Calculated properties

Compound	Space group	Case	Method	Remark	Result	measured
orthorhombic Nb3AsP2	Fdd2	-	PBEsol	-	atomic volume 16.1 A^3/atom	-
Al2AsBi	P3m1	on the lattice of Al2AsSb	HSE06	doubtful: the step to a band edge, which was taken from another method's bands, may not hold here	theoretical energy band gap 0.38 eV	-
tetragonal potassium lithium gold oxide KLi2AuO2	I4mm	+1.5% uniaxial strain along [110], other dimensions held	PBE	-	strain energy 0.981 meV atom⁻¹; uniaxial stress σ (positive in tension) 1.379 GPa	-
3C-aluminum nitride	-	-2% biaxial strain in the (111) plane	PBE+D3(BJ)-ATM	without LO-TO splitting	highest phonon wavenumber at q = 0 (without LO–TO splitting) 688 cm^-1	AlN (F-43m): highest zone-centre phonon = 646 cm⁻¹ (film, infrared spectroscopic ellipsometry)
Mg3Cd4SeTe6	Cm	+2% biaxial strain in the (001) plane	PBEsol	-	atomic volume 33.1 A^3/atom	-
CrSi2-type HfSn2	-	-1.2% biaxial strain in the (0001) plane	PBE	doubtful	strain energy 4.512 meV atom⁻¹	-
hexagonal YScO3 (yttrium scandate)	P63/mmc	+1.6% uniaxial strain along [1-100]	PBEsol	-	strain energy 1.839 meV atom⁻¹; uniaxial stress σ (positive in tension) 2.883 GPa	-
Pt2SSe3	P21/m	-1.5% uniaxial strain along [001]	PBE+D3(BJ)	-	d_max from Pt to its first coordination shell 2.524 Å; mean transverse strain ε_trans 0.623 %	-
monoclinic Zn4S3Se	Pm	-	PBE	-	theoretical smallest direct gap 1.875 eV	-
matlockite (PbFCl)	-	at 6 GPa	PBEsol	-	average electron effective mass 0.38 m0	-
rhombohedral HfSi3C2Ge2	R3m	-	PET-OMat-S (machine-learned potential)	-	atomic volume 15.2 A^3/atom	-
tetragonal NaAsTe2	P4/mbm	-	r2SCAN	-	ρ_calc 5.070 g/cm³; mean nearest-neighbour (NN) spacing 2.928 Å; lattice parameter along the a axis 7.922 Å; unit-cell edge length c 3.686 Å; avg. NN distance at the Na site (14 neighbors) 3.621 Å	-